DFT results

crystal; space group; case; theory; remark; calculated band gap [eV]; experiment
Hg7S6Se; Imm2; -; HSE06 hybrid DFT; -; 0.24; -
Cu6SeS5; P3m1; under 1.5 GPa pressure; optB88-vdW; -; 0.00; -
WGa3Al3O12; R3; -; HSE06 hybrid DFT; -; 4.29; -
InAgPCl; P3m1; +4.5% biaxial (10-10) strain at constant perpendicular cell length; HSE06@PBE; -; 1.20; -
ZnMg3O4; C2/m; ε_biax = -3.6% in the (001) plane; HSE06 hybrid DFT; -; 5.47; -
GaIn3P4; Pmm2; constrained to the In3GaAs4 lattice; HSE06 hybrid DFT; -; 0.98; In0.75Ga0.25P (P63mc): band gap 1.6 eV (nanostructure, 10 K, photoluminescence assigned to band-to-band emission)
B2NP; P-6m2; under 1 GPa pressure; GFN1-xTB (tight binding); doubtful: it relaxed to a cell whose proportions differ from the given one's by over 8%; 0.67; -
HgCl (mercury monochloride); I4/mmm; ε_biax = -1% in the (100) plane; rev-vdW-DF2; -; 2.13; unstrained HgCl (I4/mmm): band gap 3.5 eV
AlGaN2; Cm; -; PBE0@PBE; -; 5.01; -
Sn7ZnO8; Cm; +2% uniaxial strain along [100]; HSE06@PBE; -; 1.16; -
LaRbAsCl; R3m; ε_biax = +0.5% in the (0001) plane; DFT (PBEsol); -; 1.74; -
SiGe3O8; Cmmm; -; RPBE; -; 1.63; -
ZrSSe; -; sheet, on the lattice of SnSSe; HSE06 hybrid DFT; -; 1.42; -
WZrS4; P2/m; under 1.5 GPa pressure; rev-vdW-DF2; -; 0.00; -
Hf2GeSiO8; Cmm2; shear strain of +5.4% between the [001] and [100] directions; r2SCAN meta-GGA; -; 3.42; -
CoFe; Cm; -; DFT (PBEsol); -; 0.00; CoFe (phase not stated): band gap 0 eV (metallic, no gap)
tetragonal zirconium(IV) oxide; -; -1.5% [001] uniaxial strain; GW (G₀W₀@PBE); -; 5.36; unstrained ZrO2 (tetragonal, P42/nmc): band gap 5.8 eV
Ga3InAs4; P3m1; -; PBEsol+D3(BJ); -; 0.00; In0.25Ga0.75As (alloy, F-43m): band gap 1.18 eV (film, strained on GaAs, optical measurement)
GaInSe2; P-6m2; -; rSCAN; -; 0.81; -
HgSiN2; Pna21; at 2.5 GPa; DFT (PBE); -; 0.59; -
Ni4GeSi3; Pm; shear strain of +3.6% between the [001] and [100] directions; DFT (PBEsol); -; 0.00; -
ReSSe; P-1; ε_biax = +1% in the (001) plane; PBE+D3(BJ); -; 0.98; unstrained ReSSe (alloy, P-1): optical gap 1.39 eV (exciton peak in optical absorption)
Cu3S2Se; P-6m2; +2.4% uniaxial deformation along [0001], cell otherwise fixed; rev-vdW-DF2; -; 0.00; -
NbBiLi2O6; R-3; -; HSE06@PBE; -; 2.98; -
SnZrBa2O6; P4/mmm; -3% uniaxial deformation along [001], cell otherwise fixed; HSE06@PBE; -; 4.54; unstrained BaZr0.5Sn0.5O3 (alloy, Pm-3m): band gap 4.2 eV (UV-vis diffuse reflectance at room temperature)
ZnCdMg2Te4; Pm; ordered Pm structure with 46% unlike-atom pairs; HSE06@PBE; -; 2.14; -
Zn4S3Se; Cmmm; -; DFT (PBE); -; 0.00; -
SnGeS2; -; sheet; PBE0@PBE; -; 2.44; -
BaTiO3; Amm2; -2.4% uniaxial strain along [100]; HSE06 hybrid DFT; -; 4.08; unstrained BaTiO3 (tetragonal, P4mm): band gap 3.2 eV
MoWTe4; P2_1/m; -2.4% [010] uniaxial strain; PBE+D3(BJ); -; 0.00; -
TiHfN2Cl2; Pmm2; -; PBE+D3(BJ); -; 0.97; -
MoW3Se8; P-6m2; constrained to the W3MoS8 lattice; PBE0@PBE; -; 1.72; -